DFT results

orthorhombic Sr2PtCuP2 [Amm2]; HSE; calculated band-gap energy: 0.0 eV
zinc blende ZnS [F-43m], (110) biaxial strain, ε = +1%; GW (G0W0 from HSE06); calculated band-gap energy: 3.8 eV [experiment: unstrained ZnS (zincblende, F-43m): band gap 3.54 eV (300 K, direct)]
rhombohedral Ca2NBr [R-3m]; HSE; calculated band-gap energy: 3.6 eV
Lu3SeS2 [P-3m1]; GGA-PBEsol; calculated band-gap energy: 0.0 eV
hexagonal LaIrGe [P63/mmc]; LDA; calculated band-gap energy: 0.0 eV [experiment: LaIrGe (tI12 (LaPtSi), I41md): band gap 0 eV (a metal, no gap)]
orthorhombic TaAu [Pmmn]; optB88-vdW; calculated band-gap energy: 0.0 eV
rhombohedral GaAl6P6As [R3m]; HSE; calculated band-gap energy: 2.0 eV
rock salt GaN, [001] axis strained by +2%, remaining dimensions unchanged; GGA-PBEsol; calculated band-gap energy: 0.3 eV [experiment: unstrained GaN (wurtzite, P63mc): band gap 3.39 eV (298 K)]
Al2CrN3 [C2/m]; GGA-PBEsol (remark: doubtful: the gap is so narrow that the bands may be crossed or inverted); calculated band-gap energy: 0.1 eV
NbMoN [P31m]; HSE; calculated band-gap energy: 0.0 eV
cubic V2Rh [Fd-3m], fixed Fe2Rh cell; HSE; calculated band-gap energy: 0.0 eV
GaAl3N4 [P-4m2], +1% biaxial strain in the (100) plane; evGW0@PBEsol; calculated band-gap energy: 4.6 eV [experiment: Al0.75Ga0.25N (alloy, wurtzite, P63mc): band gap 5.25 eV (film, 300 K, deep-UV photoluminescence)]
rhombohedral NaSbSe2 [R-3m], (11-20) biaxial strain, ε = +0.75%; GGA-PBEsol; calculated band-gap energy: 0.6 eV [experiment: unstrained NaSbSe2 (Fm-3m): band gap 1.3 eV (298 K, approximate)]
monoclinic Ba2Zn3Al [Cm]; TM; calculated band-gap energy: 0.0 eV
Cs2WO2S2 [C2/c]; HSE; calculated band-gap energy: 3.7 eV
tetragonal VPt [P4/mmm], (001) biaxial strain, ε = +1%; r2SCAN-L; calculated band-gap energy: 0.0 eV
tetragonal Ag2CdSiSe4 [I-42m], uniaxial strain ∥ [001]: +1%; LDA (VWN) (remark: doubtful: the gap is so narrow that the bands may be crossed or inverted); calculated band-gap energy: 0.1 eV
orthorhombic Zr2TaN3 [Immm]; SOGGA; calculated band-gap energy: 0.0 eV
triclinic CdPb5S2Se4 [P1], fixed CdHg5S2Se4 cell; TASK; calculated band-gap energy: 1.0 eV
tetragonal GeSi4C5 [I-4m2]; r2SCAN0; calculated band-gap energy: 3.1 eV
cubic antiperovskite Ca3GeO; HSE; calculated band-gap energy: 0.5 eV [experiment: Ca3GeO (Imma): band gap 0.8 eV (powder, diffuse reflectance)]
W2IrCo [P4/mmm], on the lattice of W2IrRh; HSEsol; calculated band-gap energy: 0.0 eV
tetragonal Mg2CdZnO4 [P-4m2], (001) biaxial strain, ε = +1%; sX-LDA; calculated band-gap energy: 2.8 eV
rhombohedral AcGaF6 [R-3m], P = 8 GPa; r2SCAN0; calculated band-gap energy: 10.4 eV
cubic Cd6Si2N [Fm-3m]; GGA-PBEsol; calculated band-gap energy: 0.0 eV
ZrRuTe [F-43m], +1.6% uniaxial strain along [111]; r²SCAN; calculated band-gap energy: 1.3 eV
monoclinic In3Al2AsN2P2 [Cm]; HISS+SOC (remark: doubtful: so small a gap may close between the k-points); calculated band-gap energy: 0.1 eV
rhombohedral GaAlB2N4 [R3m], (0001) biaxial strain, ε = -1%; DSH; calculated band-gap energy: 4.7 eV
Cs2VI3F [Immm], +1% uniaxial strain along [010]; PBEsol+DMFT; calculated band-gap energy: 3.1 eV
FrCsPb2F6 [Fm-3m], -0.8% biaxial strain in the (111) plane; B3LYP; calculated band-gap energy: 4.5 eV
RbMoTeO6 [P312], +0.5% uniaxial strain along [0001]; GGA-PBEsol; calculated band-gap energy: 0.0 eV
Ti4TaV3Mn2 [Amm2], +3% uniaxial strain along [100], other dimensions held; BEEF-vdW; calculated band-gap energy: 0.0 eV